Simulation summary

barium gallium oxide Ba5Ga6O14 (space group #36); DFT (r2SCAN); mean atomic volume: 16.2 Å3/atom
Sc2Rh3Ge5 (space group C2/c), (021) surface; DFT (r2SCAN); vacuum work function: 3.76 eV
tantalum oxide Ta2O5 (space group #5), (22-1) face; DFT (r2SCAN) (remark: perhaps lowered by a distortion); γ_surf: 0.39 J/m2
CdCuAgSiSe4 (space group #82); DD-r2SCANH with spin-orbit coupling; difference between the lowest direct and fundamental band gaps (E_dir − Eg) in DD-r2SCANH: 0.00 eV
In3AsS3 (space group Cm); an optimally tuned hybrid with spin-orbit coupling; calculated energy band gap: 1.61 eV
K2SeS2 (space group #36); r2SCAN+rVV10; hydrostatic piezoelectric charge coefficient: 8.9 pC/N; lowest eigenvalue of the piezoelectric strain tensor d_3jk (field along polar axis 3): -2.7 pC/N; largest shear component of the piezoelectric tensor dij: 13.5 pC/N; k²_max (thickness-shear mode): 3.4 %
titanium niobium boride Ti2Nb3B6 (space group #65); DFT (r2SCAN); ΔEf: -0.92 eV per atom
MgTi4N5 (space group I4/m); r2SCAN, from the Fermi surface; average plasma frequency: 5.04 eV
hafnium iridium antimonide Hf6IrSb2 (space group #189); DFT (r2SCAN); ΔEf: -0.67 eV per atom
bismuth selenide Bi10Se3 (space group #166); r2SCAN+rVV10; shear modulus: 19 GPa; tensile modulus: 50 GPa
magnesium iron tin oxide Mg30FeSnO32 (space group #123); r2SCAN+U; ΔEf: -2.88 eV per atom
mercury cadmium zinc sulfide Hg2CdZnS4 (space group #82); r2SCAN+rVV10; K0: 67 GPa
sodium mercury fluoride Na3HgF7 (space group #1); DFT (r2SCAN); shear modulus: 5 GPa; tensile modulus: 14 GPa
InBa2O3F (space group #129); hybrid DFT (HSE06); calculated min. direct gap: 4.44 eV
CdAlSbTe (space group R3m); MPB, on r2SCAN with the gap of HSE06; minimum center-to-center spacing of two waveguides at a wavelength of 1550 nm: 1210 nm
lanthanum gallium nitride La2GaN3 (space group #15); AMSET without the carriers' screening of phonons (r2SCAN's bands fitted to HSE06's, with spin-orbit coupling); POP share of the total electron scattering rate at 600 K (pure crystal): 99 %; n-type power factor anisotropy at 600 K (AMSET, best-axis peak over worst-axis value at the same doping): 4.5; peak n-type thermoelectric power factor S²σ at 600 K along the most favorable axis, from AMSET: 9.7 μW/(cm K²); electrical conductivity at an electron concentration of 10¹⁹ cm⁻³ and 600 K (AMSET): 9 S/cm; electron mobility at n = 10¹⁹ cm⁻³ and 600 K (AMSET): 5 cm2/V·s
La-Au-In compound LaAu3In4 (space group #123), (112) face; DFT (PBEsol); γ_surf: 0.78 J/m2
CuAg2SbTe4(211) surface (space group #121); r2SCAN+rVV10; γ_surf: 0.35 J/m2
SnWO4 (space group Pnna); r2SCAN+rVV10; K0: 89 GPa; vs lab value: bulk modulus 73.6 GPa (synchrotron powder XRD in a diamond-anvil cell)
Zn2SeS (space group #160); DFT (r2SCAN); density: 4.75 g cm⁻³; decomposition energy (negative if stable): 13 meV/atom; atomization energy per atom: 3.01 eV per atom
PdCu4 (space group Cmmm), (151) surface; DFT (r2SCAN); vacuum work function: 4.81 eV
EuGe2-type SrGe2; vdW-DF-cx; ΔEf: -0.57 eV per atom
lithium nickel vanadium oxide LiNiVO4 (space group #91); r2SCAN+U; K0: 135 GPa
Co (space group #225); DFT (r2SCAN); K0: 212 GPa; vs lab value: bulk modulus 187 GPa (fcc)